LDA gives a sheet of CaH4CdO4 in P2/m (3 layers) an ionization potential (IP) of 4.79 eV.

LAK predicts that a two-dimensional (2D) nanosheet of MoW₂Te₆ has an ionization potential (IP) of 4.70 eV.

r2SCAN+rVV10 predicts that a (110) slab of rutile (titanium dioxide) (12.9 Å thick layer) has an ionization potential (IP) of 7.72 eV. In experiments on it, the ionisation energy is 8.2 eV ((110) face).

PBE predicts that the α-aluminum oxide (0001) surface (8.7 Å thick layer) has an ionization potential (IP) of 6.51 eV.

PBEsol predicts that the (10-10) surface of wurtzite CdS in P63mc (14.3 Å film) has an ionization potential (IP) of 5.93 eV. In experiments on CdS (P63mc), the ionisation energy is 7.21 eV.

LDA predicts that a two-dimensional (2D) nanosheet of Janus SnSSe in P3m1, no. 156 (3-layer stack) (remark: doubtful) has an ionization potential (IP) of 5.93 eV.

r²SCAN gives the (100) surface of CsCNS in Pnma (4.1 Å film) an ionization potential (IP) of 6.07 eV.

revPBE predicts that the t-hafnia (100) surface (3.6 Å thick layer) has an ionization potential (IP) of 5.85 eV.

HSE06 gives a thin film exposing the (101̄0) face of zinc sulphide (about 10 Å thick, with tellurium in place of the outermost sulfur) an ionization potential (IP) of 4.79 eV.

HSE06 predicts that the (11-20) surface of PbSnTe2 in R-3m (4.6 Å film) has an ionization potential (IP) of 4.94 eV.

HSE06@PBE gives a two-dimensional (2D) nanosheet of alpha-germanium selenide (1L nanosheet) an ionization potential (IP) of 4.68 eV. In experiments on GeSe (orthorhombic (GeS-type, Pnma)), the ionisation energy is 5.47 eV (photoemission).

PBEsol gives a sheet of Al2TeSe an ionization potential (IP) of 5.62 eV.